First-principles data

* ordered PtSSe₀.₅Te₀.₅ [#156], Sb(Se) center, sublattice concentration 1/4: rev-vdW-DF2 energy of substitution -0.2 eV
* TiW2Se3Te3, sheet: PBEsol (remark: doubtful: the cell and its end members may not have kept one structure) enthalpy of mixing from the two-dimensional end members TiSeTe and WSeTe of the same structure type 65.10 meV/atom
* Nb1 O4 Ti1, thin (100)-oriented layer, ~10 Å thick ({110} of the parent tetragonal lattice), outermost O replaced by Se: revPBE+U electronic DOS in a window of about ±0.2 eV centered on the Fermi energy 0.353 states/eV per atom, spin polarization near the Fermi level 18.56 %, highest spin moment of any atom 0.939 μB
* Zn2STe [R3m], Ga substituting for Zn (next to 3 S and 1 Te), 12.5% Ga: PBEsol a 4.102 Å, lattice constant c 19.70 Å, average distance from the dopant site to its 4 nearest neighbors 2.582 Å, volumetric strain based on volume per atom 2.118 %
* Al1 Ga1 O3 [#155]: PBEsol calculated largest spacing between adjacent energy levels near the Fermi level 4.030 eV, calculated energy of the lowest unoccupied state relative to the highest occupied state 4.030 eV; vs measured: Al1 Ga1 O3 (alloy, R-3c): band gap = 6.45 eV (film, XPS energy-loss onset)
* Co1 Hf4 Ir3 Sb4 [#215], Bi(Sb) center, sublattice concentration 1/8: r²SCAN a 6.247 Å, average distance from the dopant site to its 10 nearest neighbors 2.981 Å, volumetric strain based on volume per atom 0.712 %
* K2AlInTe4 [I-42m]: PET-OMAD-S (machine-learned potential) transverse sound velocity vt of the polycrystalline aggregate 1.617 km/s, ΘD (elastic) 167.7 K
* gallium(II) sulfide, Se(S) center in a sheet, sublattice concentration 1/18: PBEsol ionization potential 6.3 eV
* Al3 Hf1 Ni3 Zr2 [#38], (010) face, film 17.8 angstroms in thickness: PBE mean NN distance 2.563 Å, height difference between the highest and lowest nuclei in the film 16.46 Å, minimum atomic pair distance r_min 2.446 Å
* ZnSiN2 [R3m]: PW91 calculated direct band gap 0.870 eV
* Si4 Ta1 Ti1 [#13], (001) face, film 6.2 angstroms in thickness: PBEsol vacuum work function 4.3 eV
* Mg4 O1 Sb2 [#139], (001) face, film 14.4 angstroms in thickness: HSEsol calculated energy gap 0.4 eV
* TaWMo5P7 [P3m1], neutral Mo vacancy (site 4 of 5), 42-atom cell, from the pure elements: PBE E_form 2.3 eV
* ordered AlAs₀.₅Sb₀.₅ [#160]: PBE elastic tensor component C13 28.70 GPa, elastic tensor component C33 115.0 GPa, elastic tensor component C44 29.36 GPa
* Ga1 Sb1 Se2 Te1 [#8], two-dimensional structure, thickness of 2 layers: r2SCAN+D3(BJ) mean NN distance 2.700 Å, geometric thickness (center to center of the outermost atoms) 16.17 Å, mean layer spacing 9.618 Å
* palladium silicide [#157], Al(Si) center (site 2 of 2), sublattice concentration 1/9: r²SCAN electronic DOS in a window of about ±0.4 eV centered on the Fermi energy 0.244 states/eV per atom